Calculated properties

## orthorhombic ReTaSi [Ima2], ε_biax = +1.5% in the (100) plane
r2SCAN results
mean atomic volume: 15 A^3/atom

## hexagonal Nb2Ti7 [P-6m2], uniaxial strain ∥ [0001]: +0.8%
PBE results
DOS near EF (about ±0.2 eV): 1.306 states/eV per atom
energy difference ΔE with respect to the unstrained lattice: 0.381 meV atom⁻¹
uniaxial stress (tension positive): 1.571 GPa

## orthorhombic ordered Sn0.5Ge0.5 [Pmma], uniaxial strain ∥ [100]: +0.8%
LAK results
mean atomic volume: 31 A^3/atom

## monoclinic CSi4 [C2/m]
PBEsol results
mean atomic volume: 16 A^3/atom

## ZnO [P42/mnm]
GW (G₀W₀@PBE) results
theoretical electronic band gap: 1.9 eV
measured: ZnO (phase not stated): band gap = 3.2 eV (probably optical gap)

## Cd4TeSe3 [P-43m], on the lattice of Hg4TeSe3
PBEsol+D3 results
theoretical electronic band gap: 0.6 eV

## Co [Fm-3m]
PBE results
C11: 300.7 GPa
C12: 184.8 GPa
C44: 144.0 GPa
polycrystalline Poisson's ratio ν (Hill average): 0.305
aggregate compressional wave velocity VP: 6.302 km/s
speed of sound (shear waves, polycrystal): 3.336 km/s
measured: C11 = 225 GPa (298 K), C12 = 160 GPa (298 K), C44 = 92 GPa (298 K), Poisson's ratio = 0.337 (β (fcc), 298 K); Co (P63/mmc): longitudinal speed of sound = 5.73 km/s (298 K), transverse speed of sound = 3.04 km/s

## wurtzite CdSe, uniaxial strain ∥ [0001]: -1.5%
MACE-MPA-0 (machine-learned potential) results
lowest optical phonon frequency at Γ (imaginary shown as negative): 34.05 1/cm

## orthorhombic CoFeB [Ima2], ε_biax = +3% in the (001) plane
MACE-MPA-0 (machine-learned potential) results
energy difference ΔE with respect to the unstrained lattice: 22.43 meV atom⁻¹
half-trace of the in-plane stress tensor (compression negative): 13.06 GPa

## tetragonal Ti2SrCaO6 [P4mm]
PBEsol results
remark: doubtful
hole eff. mass (directional harmonic avg.): 1.335 m_0

## trigonal Co9PtFeMn [P3m1]
PBE results
DOS near EF (about ±0.4 eV): 1.271 states/eV per atom
electron spin polarization in an energy window around EF: -47.39 %
largest atomic spin magnetic moment: 3.015 Bohr magnetons

## L12 Pd3Ti
rSCAN results
remark: doubtful
DOS near EF (about ±0.2 eV): 0.334 states/eV per atom

## GaNb2C MAX phase [P63/mmc]
rVV10 results
mean atomic volume: 15 A^3/atom

## hexagonal Al5W [P6322], uniaxial strain ∥ [0001]: +1.6%
r2SCAN results
mean atomic volume: 15 A^3/atom

## Ge5Si7 [Cm]
PBE results
remark: doubtful
average electron effective mass: 0.40 m_0

## antiperovskite Mn3ZnC [Pm-3m], spins ferromagnetic
PBEsol results
net spin moment: 1.4 μB/atom
measured: Mn3ZnC (perovskite, Pm-3m): saturation moment per atom = 0.948 μB (printed per Mn atom)

## trigonal Ge2V2Te5 [P-3m1], +3% [1-100]/[11-20] shear strain
rVV10 results
mean nearest-neighbour distance: 2.852 Å
minimum distance from V to its nearest neighbors: 2.737 Å
longest center-to-vertex distance in the V coordination polyhedron: 2.968 Å

## orthorhombic GeSi2O6 [C222], uniaxial strain ∥ [010]: +2%
PBEsol results
mean atomic volume: 15 A^3/atom

## Al2SbAs [R3m], -0.8% biaxial strain in the (0001) plane
PET-OMat-S (machine-learned potential) results
lowest optical phonon frequency at Γ (imaginary shown as negative): 57.19 1/cm

## CuAu-type InCuSe2, ε_biax = +1% in the (001) plane
r2SCAN results
energy difference ΔE with respect to the unstrained lattice: 0.833 meV atom⁻¹
half-trace of the in-plane stress tensor (compression negative): 0.627 GPa

## orthorhombic TiLi4O4 [Cmcm]
rigid-ion Morse (force field) results
mean atomic volume: 10 A^3/atom

## trigonal Ti3CN2 [P-3m1], ε_biax = -0.8% in the (0001) plane
GFN1-xTB (tight binding) results
mean atomic volume: 9 A^3/atom

## MgCu2-type Ni2Sc, +5.4% [110]/[001] shear strain
PET-OMat-S (machine-learned potential) results
energy difference ΔE with respect to the unstrained lattice: 9.773 meV atom⁻¹
σ_shear: 4.218 GPa

## monoclinic GaInO3, ε_biax = +0.8% in the (001) plane
PBEsol results
unit-cell edge length a: 13.10 Å
cell length b: 3.259 Å
cell parameter along the c axis: 5.989 Å
crystallographic density Dx: 6.173 g/cm^3
mean nearest-neighbour distance: 1.906 Å
minimum distance from O to its nearest neighbors: 1.831 Å